Computed values

CaEu2H6 (space group P-62m)
functional: the Hubbard-I limit (on PBEsol, with multiplets scaled to measurement)
f ion's valence in the Hubbard-I limit: 2